At the PBE0 level, hexagonal lutetium manganite in P63cm shows an E_form of -2.9 eV per atom. At the PBE0 level, SrO2 in I4/mmm shows a mean atomic volume of 14 Å3/atom. Experiment gives SrO2 (I4/mmm) a volume of 13.76 Å³/atom (diffraction). At the HSE06+D3 level, vacancy-ordered double perovskite cesium hexaiodotellurate shows a calculated bandgap of 1.7 eV. As measured, it has an optical gap of 1.59 eV (UV-vis reflectance). At the BLYP level, EuCd2P2 in P-3m1 shows a total magnetic moment per atom of 1.4 Bohr magnetons per atom. Measurements on EuCd2P2 (P-3m1) find a saturation moment per atom of 1.38 μB (trigonal CaAl2Si2-type, 1.8 K, magnetometry). According to HSE06, Ba2CuTeO6 in C2/m (remark: in its own antiferromagnetic order) has a total magnetic moment per atom of 0.0 Bohr magnetons per atom. At the rev-vdW-DF2 level, MnB4 (manganese tetraboride) in P21/c shows a total magnetic moment per atom of 0.0 Bohr magnetons per atom. At the revTPSS level, FeSO4 in Pnma shows a mean atomic volume of 12 Å3/atom. When FeSO4 (Pnma) is measured, the volume is 11.81 Å³/atom (293 K, diffraction). At the vdW-DF2 level, spinel cadmium indate in Fd-3m shows a calculated direct gap E_g^dir of 0.73 eV. According to PBE+D3, low-barium disilicate has a unit-cell parameter a of 13.553 Å, a b of 7.710 Å and a c-axis lattice parameter of 4.624 Å. Experiment gives it a = 13.538, b = 7.696, c = 4.636 Å (powder XRD, on the paper's own axes). According to BEEF-vdW, alpha-tin monoselenide has a bulk elastic modulus of 20 GPa. When SnSe (Pnma) is measured, the bulk modulus is 31.1 GPa (alpha-SnSe, GeS type, orthorhombic Pnma, synchrotron powder XRD in DAC). At the B3LYP level, zincblende aluminum arsenide (on the r2SCAN structure) shows a calculated direct gap E_g^dir of 3.21 eV. Measurements on AlAs (F-43m) find a smallest direct gap of 3.03 eV (zincblende, 300 K, excitonic gap, high impurity content, photoluminescence). At the optB86b-vdW level, Sr(NO3)2 (strontium nitrate) in Pa-3 shows a bulk elastic modulus of 37 GPa. When it is measured, the bulk modulus is 33.7 GPa (at 293 K). At the mTASK level, delta-yttrium(III) sulfide in P21/m (on the r2SCAN structure) shows a calculated bandgap of 3.0 eV. In the lab, Y2S3 (P21/m) shows a band gap of 2.58 eV (monoclinic). According to SCAN, La2Zr2O7 (lanthanum zirconate) in Fd-3m has an isotropic modulus of rigidity of 88.4 GPa, an isotropic Young's modulus of 226 GPa, a Poisson's ratio (polycrystalline average) of 0.278, a C11 of 283 GPa, a C12 of 113 GPa and a C13 of 113 GPa. Measurements on La2Zr2O7 (Fd-3m) find a shear modulus of 94.2 GPa (pyrochlore, ceramic, 298 K, fully dense value, ultrasonic pulse-echo), a Young's modulus of 204.6 GPa (polycrystal, 98.75% dense, ultrasonic reflection) and a Poisson's ratio of 0.268 (pyrochlore, 298 K, ultrasonic pulse-echo). At the vdW-DF-cx level, Mo2C (dimolybdenum carbide) in Pbcn shows an E_form of -0.2 eV per atom. In experiments on it, the formation enthalpy is -52.3 kJ/mol (orthorhombic, 298 K). At the revTPSS level, 2H-MoSe2 in P63/mmc shows a mean atomic volume of 21 Å3/atom. According to HSEsol, marcasite-type ruthenium diphosphide in Pnnm has an E_form of -0.9 eV per atom. At the r2SCAN+D4 level, chalcopyrite-type zinc tin phosphide shows a static k value of 13. Experimentally, ZnSnP2 (I-42d) has a static permittivity of 10 (chalcopyrite, 300 K). At the optB88-vdW level, monoclinic ZrO2 in P21/c shows a calculated bandgap of 3.6 eV. In experiments on it, the band gap is 5.3 eV. At the LC-ωPBE level, Na2CdGe2Se6 in Cc (on the r2SCAN+rVV10 structure) shows a calculated direct gap E_g^dir of 7.11 eV. At the vdW-DF2 level, cubic boron phosphide shows an E_form of -0.4 eV per atom. As measured, it has a formation enthalpy of -115.5 kJ/mol (298 K, fluorine combustion calorimetry). According to PBEsol, at 300 K with vibrations, on the crystal relaxed again in that, rutile cobalt fluoride has a mean atomic volume of 12 Å3/atom. Experiment gives CoF2 (P42/mnm) a volume of 11.68 Å³/atom (diffraction). At the HSE06 level, SrBi2Nb2O9 in Cmc21 shows an E_form of -2.3 eV per atom. At the SCAN level, tetragonal CsPb2Br5 shows an isotropic modulus of rigidity of 9.19 GPa, an isotropic Young's modulus of 23.0 GPa, a Poisson's ratio (polycrystalline average) of 0.252, a C11 of 32.9 GPa, a C12 of 20.7 GPa and a C13 of 8.3 GPa. At the LAK level, manganese(II) titanate-I shows a unit-cell parameter a of 5.159 Å and a c-axis lattice parameter of 14.367 Å. As measured, it has a = 5.155, c = 14.18 Å (pyrophanite, ilmenite type, 298 K, X-ray diffraction). At the B3LYP level, Ba2BiFeS5 in Pnma shows a mean atomic volume of 29 Å3/atom. In experiments on it, the volume is 26.52 Å³/atom (293 K, diffraction). At the LDA level, SrBi2O6 in P-31m shows an E_form of -1.6 eV per atom. According to revPBE, KBO2 (potassium metaborate) in R-3c has a unit-cell parameter a of 13.042 Å and a c-axis lattice parameter of 7.886 Å. Measurements on it find a = 12.77, c = 7.35 Å. At the vdW-DF3-opt2 level, YbAs in Fm-3m shows an isotropic modulus of rigidity of 32.7 GPa, an isotropic Young's modulus of 83.6 GPa, a Poisson's ratio (polycrystalline average) of 0.280, a C11 of 160 GPa, a C12 of 14.9 GPa and a C13 of 14.9 GPa. When YbAs (Fm-3m) is measured, the C11 is 250.5 GPa (NaCl structure, single crystal, Brillouin scattering) and the C12 is 147.8 GPa (NaCl structure, single crystal, Brillouin scattering). According to r2SCAN+U, harmonic, orthorhombic YFeO3 in Pnma (remark: with Born charges and ε∞ in PBEsol+U) has a maximum phonon frequency at Γ with the non-analytical term correction of 650 cm⁻¹. At the optB88-vdW level, Pb5Ge3O11 (lead germanate) in P3 shows a bulk elastic modulus of 40 GPa. Experimentally, it has a bulk modulus of 39.44 GPa (trigonal, single crystal, 298 K, Hill average of single-crystal constants, adiabatic, resonance). At the rev-vdW-DF2 level, EuCdGeS4 in Ama2 shows a spin moment of europium of 6.74 μ_B.